Task: estimate the HSE06 result for the (10-10) surface of Zr2N2Se (P63/mmc) (ending in half a plane of Se over ZrN, from the bulk band edges).
Answer: electron affinity (EA) 4.43 eV

Q: What does HSE06 give for a GaIn3P4(110) slab (P-43m) (top layer InGaP2, then P, from the bulk band edges)?
A: The electron affinity (EA) is 4.13 eV.

Q: What does r2SCAN+U give for a V4SrO9(001) slab (P4/n) (top layer Sr, then 4 O and 4 V, from the bulk band edges)?
A: The electron affinity (EA) is 1.30 eV.

Q: What does HSE06 give for a Ge5Si11(001) slab (P1) (top layer Si, then Ge, Si and Ge, from the bulk band edges)?
A: The electron affinity (EA) is 3.91 eV.

Q: What does r2SCAN+rVV10 give for the (110) surface of rock-salt SrTe (Fm-3m) (ending in SrTe over SrTe, from the bulk band edges)?
A: The electron affinity (EA) is 2.66 eV.
Measurements on SrTe (Fm-3m) find an electron affinity of 2.4 eV (temperature dependence of conductivity and thermionic emission).

Q: What does HSE06 give for an InMgAgSe3(010) slab (Cm) (top layer InMgAgSe3, then InMgAgSe3, from the bulk band edges)?
A: The electron affinity (EA) is 4.62 eV.

Task: estimate the r2SCAN+U result for a MoTaSr2O6(001) slab (I4/m) (top layer TaMoO4, then Sr2O2, from the bulk band edges).
Answer: electron affinity (EA) 1.69 eV

Q: What does HSE06 give for an ordered inverse spinel zinc orthostannate(100) slab (P4_122) (top layer half a plane of Zn2O4, then ZnSn, from the bulk band edges)?
A: The electron affinity (EA) is 3.88 eV.
Experiment gives Zn2SnO4 (Fd-3m) an electron affinity of 4.33 eV.